Cu2InGaS4 [I-42m], Ag substituting for Cu, 25% Ag by r2SCAN -> lattice constant a 5.472 Å, c-axis lattice parameter 10.98 Å, average nearest-neighbor distance at the 4-coordinate dopant site 2.496 Å, change in average atomic volume 3.680 %
U2Ir2In [P4/mbm] by PBEsol -> lattice constant a 7.599 Å, c-axis lattice parameter 3.457 Å, volumetric mass density 16.22 g cm⁻³, average nearest-neighbor distance 2.779 Å, closest atom–atom distance 2.735 Å [measured: a = 7.596 Å (X-ray diffraction)]
GeSe<sub>2</sub> [Fdd2, #43], W atom occupying a Ge lattice site (WGe) (site 1 of 2), site fraction 1/12 by r2SCAN -> lattice constant a 12.42 Å, unit-cell parameter b 24.00 Å, average nearest-neighbor distance at the 4-coordinate dopant site 2.372 Å, change in average atomic volume 0.708 %
Mg<sub>3</sub>ZrCu<sub>4</sub> [R-3m, #166] by r2SCAN -> lattice constant a 4.455 Å, c-axis lattice parameter 21.99 Å
CdGeO<sub>3</sub> perovskite [Pnma, #62], Bi atom occupying a Ge lattice site (BiGe), site fraction 1/8 by r2SCAN -> lattice constant a 5.373 Å, unit-cell parameter b 7.582 Å, c-axis lattice parameter 5.296 Å, average nearest-neighbor distance at the 6-coordinate dopant site 2.161 Å, change in average atomic volume 5.045 %
CdI2-type SiS2 [P-3m1], Sn substituting for S, 1 in 48 by rVV10 -> lattice constant a 3.333 Å, c-axis lattice parameter 5.916 Å, average nearest-neighbor distance at the 3-coordinate dopant site 2.891 Å, change in average atomic volume 1.673 %
Hf<sub>2</sub>Ni<sub>4</sub>ZnAl [P-3m1, #164] by r2SCAN -> lattice constant a 4.045 Å, c-axis lattice parameter 7.968 Å, volumetric mass density 10.06 g cm⁻³, average nearest-neighbor distance 2.492 Å, closest atom–atom distance 2.432 Å
Y<sub>3</sub>C<sub>2</sub> [R-3m, #166] by r2SCAN -> lattice constant a 3.632 Å, c-axis lattice parameter 28.19 Å, volumetric mass density 4.497 g cm⁻³, average nearest-neighbor distance 2.434 Å, closest atom–atom distance 2.384 Å
SrNbO<sub>3</sub> [R-3m, #166] by r2SCAN -> lattice constant a 5.710 Å, c-axis lattice parameter 6.996 Å, volumetric mass density 5.763 g cm⁻³, average nearest-neighbor distance 2.186 Å, mean Sr–neighbor distance (12 nearest neighbors) 2.855 Å
Ta<sub>5</sub>Mn<sub>4</sub>Fe [P4/mmm, #123] by PBEsol -> lattice constant a 3.028 Å, c-axis lattice parameter 15.09 Å, volumetric mass density 14.16 g cm⁻³, average nearest-neighbor distance 2.614 Å, closest atom–atom distance 2.608 Å
Fe3Co4Ni5 [P-4m2] by PBEsol -> lattice constant a 3.485 Å, c-axis lattice parameter 10.45 Å
YSc<sub>7</sub>N<sub>8</sub> [Fm-3m, #225] by r2SCAN -> lattice constant a 9.106 Å